Na4Zr2TiO4(CO3)4 (C2/c): theory against experiment

### Volume
| source | value | notes |
|---|---|---|
| r2SCAN | 11.12 Å³/atom | calculated |
| measured | 11.19 Å³/atom | diffraction |

### Density
| source | value | notes |
|---|---|---|
| r2SCAN | 3.46 g/cm³ | calculated |
| measured | 3.36 g/cm³ | sabinaite |